First-principles data

- K2Li6Pd in R-3m: r2SCAN volume 29.5 Å³/atom
- Zr2Ru2PtGe2 in P-4m2: r2SCAN volume 17.5 Å³/atom
- SmAg2Ge2 in I4/mmm: r2SCAN (remark: 4f moments left out) net spin moment 0.00 μB/atom
- Fe3Pd2CuSb3 in Cmme, (001) surface: RPBE E_ads of OH (RPBE) 0.86 eV, E_ads of COOH (RPBE) 0.29 eV, E_ads(OH) − E_ads(COOH) (RPBE) 0.57 eV
- K8(O2)(PO4)2 in C2/m: r2SCAN STH binding energy 1.44 eV, energy of the self-trapped hole level above the valence band maximum 2.88 eV
- ZrIrSn in P-62m, (20-21) facet: r2SCAN E_surf 1.54 J/m²
- CuI doped to 10^16.5 cm⁻³ with zinc and grown at 350 °C with the anion chemical potential a fraction 0.7 of the way from the anion-poor to the anion-rich limit: VASP (PBEsol with hybrid band edges) log10 p (cm^-3) 19.07, acceptor ionisation energy 0.150 eV
- LaIr3Ga2 in P6/mmm: r2SCAN volume 17.7 Å³/atom
- LiLa2Os in Fm-3m: r²SCAN+rVV10 net spin moment 0.00 μB/atom
- CaFeO3 in R-3c: r²SCAN+U net spin moment 0.80 μB/atom
- Tl2Ge2S3 in R-3m: HSE06 theoretical bandgap energy 0.00 eV
- NbRh3B in Pm-3m: r2SCAN ΔEf -0.30 eV per atom
- Ni3Al2Ge in Cmcm: r2SCAN mass density 7.09 g/cm³, ΔE vs. competing phases 72 meV per atom, cohesion energy 4.64 eV per atom, N(EF) 0.31 per eV per atom
- Pd4Se in Cmcm: r2SCAN net spin moment 0.00 μB/atom
- LuNi2Ge2 in I4/mmm, interstitial H: r2SCAN binding energy for single-H insertion -0.39 eV, relaxation volume of one H interstitial 2.7 Å^3, net spin moment change of the simulation cell after inserting one hydrogen atom 0.00 μB
- NpRh2Si2 in I4/mmm: r2SCAN ΔEf -1.04 eV per atom
- SrCu2Ga in R-3m: PBE ΔEf -0.26 eV per atom
- CuMg2GaSe4 in I-42m: HSE06 theoretical bandgap energy 2.26 eV
- MgAl6SiC4O4 in F-43m: r2SCAN net spin moment 0.00 μB/atom
- Na2Hf3Pd5 in P4mm: r²SCAN+rVV10 net spin moment 0.00 μB/atom
- LaPtGe in I41md, (112) facet: r²SCAN+rVV10 E_surf 1.22 J/m²
- Yb3SiO in Pnma: r²SCAN+rVV10 ΔEf -1.69 eV per atom
- tetragonal CoSe in P4/nmm: r2SCAN theoretical bandgap energy 0.00 eV
- ZnTe, doped with 10^16.05 cm⁻³ Li, grown at 575 °C with anion share 1: VASP (PBEsol with hybrid band edges) log10 p (cm^-3) 16.37, acceptor ionisation energy 0.0447 eV, log10 of the number of compensating elementary charges per cm³ 13.48, chemical potential excess over saturation -0.755 eV
- YZnAsO in R-3m: r2SCAN theoretical lowest direct bandgap 1.20 eV [measured: YZnAsO (P4/nmm): band gap = 1.9 eV (optical)]
- LiLa2MnO6 in R-3: r²SCAN+U volume 11.4 Å³/atom
- Rb4MgCdO4 in I222, start: r²SCAN: G0W0 from r²SCAN lowest direct r2SCAN+G0W0 bandgap 4.11 eV, offset of the smallest direct gap above the band gap in G0W0 starting from r2SCAN 0.11 eV
- GeMe2(NMe2)2, 120 °C: PySCF (B3LYP, small basis) energy of the transition state on the oxide 0.13 eV, reaction energy (oxide surface) -0.63 eV, base-10 logarithm of the selectivity for oxide 14.3
- SnS doped to 10^18.35 cm⁻³ with sodium and grown at 380 °C with the anion chemical potential a fraction 1 of the way from the anion-poor to the anion-rich limit: HSE (33% exact exchange) acceptor ionisation energy 0.00140 eV
- BaTaO2N in P4/mmm: r²SCAN+rVV10 net spin moment 0.00 μB/atom
- Pd6Ge2P in P3: r2SCAN ΔEf -0.51 eV per atom
- ZrMoRu2 in I4/mmm: r²SCAN+rVV10 theoretical bandgap energy 0.00 eV